Computed values

Q: What does HSE06+BSE give for C6H4F4Br2P2 in P-1 (at 4.5 GPa)?
A: The binding energy of the lowest Q = 0 exciton is 1.025 eV and the excitation energy of the lowest-lying bright excitonic state is 2.595 eV.

Q: What does HSE06+BSE give for NbTlNa2O4 in I-42m (under biaxial strain of +1% in the (110) plane)?
A: The binding energy of the lowest Q = 0 exciton is 0.656 eV, the excitation energy of the lowest-lying bright excitonic state is 4.039 eV and the refractive index at 589 nm including excitonic effects is 2.169.

Task: estimate the HSE06+BSE result for C2H9N4O4P in Cc (at 2 GPa).
Answer: binding energy of the lowest Q = 0 exciton 2.517 eV, excitation energy of the lowest-lying bright excitonic state 5.010 eV and refractive index at 589 nm including excitonic effects 1.766

Task: estimate the HSE06+BSE result for GeH3Cl in Cmc2_1 (at 1 GPa).
Answer: binding energy of the lowest Q = 0 exciton 1.198 eV, excitation energy of the lowest-lying bright excitonic state 4.986 eV and refractive index at 589 nm including excitonic effects 1.919

Task: estimate the G0W0+BSE result for C6H8Al2O4 in P-1.
Answer: binding energy of the lowest Q = 0 exciton 1.398 eV, excitation energy of the lowest-lying bright excitonic state 4.411 eV and refractive index at 589 nm including excitonic effects 1.777

Q: What does G0W0+BSE give for tetragonal WCaO4?
A: The binding energy of the lowest Q = 0 exciton is 1.391 eV, the excitation energy of the lowest-lying bright excitonic state is 4.979 eV and the refractive index at 589 nm including excitonic effects is 2.030.
When it is measured, the refractive index is 1.918 (scheelite, at 589 nm).

Task: estimate the HSE06+BSE result for CuC6F5 in Cmcm.
Answer: binding energy of the lowest Q = 0 exciton 1.452 eV, excitation energy of the lowest-lying bright excitonic state 2.691 eV and refractive index at 589 nm including excitonic effects 2.012

Q: What does G0W0+BSE give for VLi3O4 in I-43m?
A: The binding energy of the lowest Q = 0 exciton is 1.352 eV, the excitation energy of the lowest-lying bright excitonic state is 3.921 eV and the refractive index at 589 nm including excitonic effects is 2.156.

Q: What does HSE06+BSE give for SnO2 in I-42d?
A: The binding energy of the lowest Q = 0 exciton is 1.139 eV, the excitation energy of the lowest-lying bright excitonic state is 3.037 eV and the refractive index at 589 nm including excitonic effects is 1.858.
When SnO2 (P42/mnm) is measured, the exciton binding is 0.03 eV (from the exciton spectra). When SnO2 (rutile, P42/mnm) is measured, the refractive index is 2 (approximate).

Q: What does HSE06+BSE give for ZnTaVO6 in Cm?
A: The binding energy of the lowest Q = 0 exciton is 1.107 eV, the excitation energy of the lowest-lying bright excitonic state is 3.442 eV and the refractive index at 589 nm including excitonic effects is 2.252.

Task: estimate the HSE06+BSE result for SiBr3At in Pmn2_1.
Answer: binding energy of the lowest Q = 0 exciton 1.962 eV

Q: What does HSE06+BSE give for SiC2N4 in Pn-3m (under biaxial strain of +3% in the (001) plane)?
A: The binding energy of the lowest Q = 0 exciton is 1.988 eV, the excitation energy of the lowest-lying bright excitonic state is 4.294 eV and the refractive index at 589 nm including excitonic effects is 1.731.

Task: estimate the HSE06+BSE result for Zr3SrBaO8 in Cm.
Answer: binding energy of the lowest Q = 0 exciton 1.002 eV, excitation energy of the lowest-lying bright excitonic state 4.790 eV and refractive index at 589 nm including excitonic effects 2.045

Q: What does HSE06+BSE give for CClF3 in Cmc2_1 (at 1.5 GPa)?
A: The binding energy of the lowest Q = 0 exciton is 3.896 eV, the excitation energy of the lowest-lying bright excitonic state is 7.071 eV and the refractive index at 589 nm including excitonic effects is 1.547.

Task: estimate the HSE06+BSE result for NaBrF2 in R-3m (-2.4% biaxial strain in the (0001) plane).
Answer: binding energy of the lowest Q = 0 exciton 2.511 eV

Q: What does HSE06+BSE give for Mo2InCsO8 in P-3m1?
A: The binding energy of the lowest Q = 0 exciton is 2.505 eV, the excitation energy of the lowest-lying bright excitonic state is 3.975 eV and the refractive index at 589 nm including excitonic effects is 1.789.